Simulation summary

When Ni (No. 225) is calculated with DFT (LDA), the elastic stiffness c12 is 207.7 GPa, the elastic stiffness c44 is 159.2 GPa, the largest local magnetic moment (spin contribution) is 0.633 μ_B, the Hill-averaged Poisson ratio is 0.304, the longitudinal wave velocity of the polycrystalline aggregate is 6.478 km s⁻¹ and the polycrystalline transverse sound velocity is 3.437 km s⁻¹. As measured, it has a C12 of 147.3 GPa (single crystal, 293 K, adiabatic), a C44 of 125 GPa (single crystal, 300 K), an ordered moment of 0.6 μB (for Ni, reduced to saturation at 0 K), a Poisson's ratio of 0.306 (hard temper), a longitudinal speed of sound of 5.6 km/s (approximate) and a transverse speed of sound of 2.96 km/s (polycrystal, 293 K).